Calculated properties

ZrSe2S (P21/m) by HSE06+D3 → computed least direct gap 1.20 eV, density 5.42 g/cm³, energy above competing phases 39 meV/atom
NbVO5 (No. 11) by r²SCAN+rVV10 → computed least direct gap 2.41 eV
Na2Ca2NCl3 (No. 166) by HSE → computed least direct gap 3.42 eV
Al2BP2O8(PO4) (No. 82) by HSE → computed least direct gap 8.03 eV
ZnPtTeO6 (P312) by HSE → computed least direct gap 3.79 eV, density 7.89 g/cm³, energy above competing phases -15 meV/atom
Cs6Te2ClF (Fm-3m) by HSE → computed least direct gap 2.70 eV
TlLaSe2 (R-3m) by r²SCAN+rVV10 → computed least direct gap 2.52 eV
Cs2MgGeBr6 (No. 186) by HSE → computed least direct gap 4.05 eV
mercury(II) chloride (No. 166) by HSE → computed least direct gap 3.43 eV [lab value: HgCl2 (Pnma): band gap 4.4 eV]
Tl2ThCl6 (No. 148) by HSE → computed least direct gap 5.17 eV
GaBAs2 (I-42d) by HSE → computed least direct gap 1.63 eV
WS4 (No. 5) by HSE → computed least direct gap 1.88 eV
SrSn2Cl6 (No. 19) by HSE → computed least direct gap 4.36 eV
NaCaFeF6 (No. 143) by r²SCAN → computed least direct gap 2.75 eV
rubidium lead tribromide (No. 148) by HSE → computed least direct gap 4.40 eV, computed band gap with spin-orbit coupling 3.63 eV
bismuth(III) sulfide (No. 166) by HSE → computed least direct gap 1.34 eV, computed band gap with spin-orbit coupling 0.67 eV [lab value: Bi2S3 (Pnma): smallest direct gap 1.7 eV (electrodeposited film), band gap 1.29 eV (powder, diffuse reflectance)]